r2SCAN+D3(BJ) predicts that Nb₃S₅Se in P3m1 has a density of states within about 0.2 eV of the Fermi level of 0.928 states/eV per atom.
r2SCAN meta-GGA gives intermetallic ZnSc₂Au in Fm3̄m a formation energy of -0.7 eV/atom.
r2SCAN meta-GGA gives the tungsten molybdenum carbide WMoC₂ in Amm2 a lattice constant a of 2.913 Å, a lattice constant b of 5.655 Å, a lattice constant c of 10.08 Å, a density of 12.15 g/cm³ and a mean distance to the nearest neighbour of 2.194 Å.
r2SCANh gives HgSe (mercuric selenide) in Pnma a theoretical band gap of 0.9 eV. When HgSe (F-43m) is measured, the band gap is 0.0 eV (zero-gap material).
DFT-LDA gives K₂TeCl₄ in I4/mmm an elastic constant C13 of 8.37 GPa, an elastic constant C33 of 25.68 GPa, an elastic constant C44 of 7.75 GPa, a Poisson's ratio (Hill average) of 0.274, a longitudinal speed of sound in a polycrystal of 3.242 km/s and a transverse speed of sound in a polycrystal of 1.808 km/s.
HSE06+D3 gives C₂BrNO in P1̄ (at 1.5 GPa) a theoretical band gap of 4.1 eV.
GGA-PBEsol predicts that InP (indium(III) phosphide) in P4₂/mnm (remark: without LO-TO splitting) has a highest zone-center phonon of 341 cm-1. Experiment gives InP (F-43m) a highest zone-centre phonon of 304 cm⁻¹ (at room temperature, by Raman scattering, on a single crystal).
PET-OMAD-S (machine-learned potential) predicts that intermetallic ScAuZnAl in F4̄3m has a volume of 17 Å³/atom.
r2SCAN meta-GGA predicts that intermetallic TaMoW₂ in Fm3̄m (on the lattice of TaNbW2) has a mean distance to the nearest neighbour of 2.797 Å and a mean distance from the Mo site to its 8 nearest neighbours of 2.797 Å.
r2SCAN meta-GGA gives Zr3TiSe2Te6 in P2/m a theoretical band gap of 0.0 eV.
PBEsol+D3 gives Sr₂SiO₄ (distrontium silicate) in I4/mmm a lowest optical phonon at the zone centre (negative if imaginary) of 153.8 cm⁻¹.
GGA-PBEsol predicts that the lithium cadmium gallium telluride LiCd₂GaTe₄ in I4̄2m (at 6 GPa) has a theoretical smallest direct gap of 1.665 eV.
AM05 predicts that Sr₃CaS₂O₂ in P4/mmm has a transverse speed of sound in a polycrystal of 3.362 km/s and an elastic Debye temperature of 395.9 K.
SevenNet-0 (machine-learned potential) gives the rubidium lutetium bromide Rb₃LuBr₆ in R3̄ a bulk modulus of 12 GPa.
SCAN predicts that GePb₃C₃Sn in Pmm2 has a density of states within about 0.2 eV of the Fermi level of 0.161 states/eV per atom.
PET-OMAD-S (machine-learned potential) predicts that the scandium indium yttrium nitride Sc₃InYN₅ in Imm2 has a shear modulus (Hill average) of 123.7 GPa, a Young's modulus (Hill average) of 303.5 GPa, a Poisson's ratio (Hill average) of 0.226, a longitudinal speed of sound in a polycrystal of 7.888 km/s, a transverse speed of sound in a polycrystal of 4.691 km/s and an elastic Debye temperature of 674.2 K.
r2SCAN+D3(BJ) predicts that the magnesium zinc telluride MgZn₅Te₆ in P3m1 has a hole mass (harmonic mean over directions) of 0.308 m_e.
PBEsol+D3(BJ) gives the potassium aluminum hydride K₂AlH₅ in P4/mmm a volume of 14 Å³/atom.
PET-OMAD-S (machine-learned potential) gives Sc₂S₃ (scandium sesquisulfide) in R3̄c a shear modulus (Hill average) of 36.44 GPa, a Young's modulus (Hill average) of 95.32 GPa, an elastic constant C11 of 122.5 GPa, an elastic constant C12 of 61.11 GPa, an elastic constant C13 of 61.71 GPa and an elastic constant C33 of 130.6 GPa.
r2SCAN+D3(BJ) gives ZrSe₂Br₂ in C2/m (-3.6% biaxial strain in the (001) plane, other dimensions held) (remark: without LO-TO splitting) a highest zone-center phonon of 328 cm-1.
GGA-PBEsol gives intermetallic TiCuAl₄ in P4/mmm a lowest optical phonon at the zone centre (negative if imaginary) of 152.9 cm⁻¹, a resistivity from phonons at 300 K (in the basal plane) of 19.28 μΩ cm, a resistivity from phonons at 300 K (along c) of 24.96 μΩ cm, an electron-phonon coupling constant λ of 0.405 and an electrons' mean free path at 300 K of 6.191 nm.
DD-RSH-CAM predicts that Na₂ZnCl₄ (sodium tetrachlorozincate) in Cmmm has a theoretical smallest direct gap of 8.110 eV.
r2SCAN meta-GGA gives WP (tungsten monophosphide) in I4₁md a volume of 14 Å³/atom. In the lab, WP (Pnma) shows a volume of 14.39 Å³/atom (diffraction).
r2SCAN+D3(BJ) gives Rb₂TeO₄ (rubidium tellurate) in I4/mmm an electron effective mass of 0.71 m_e.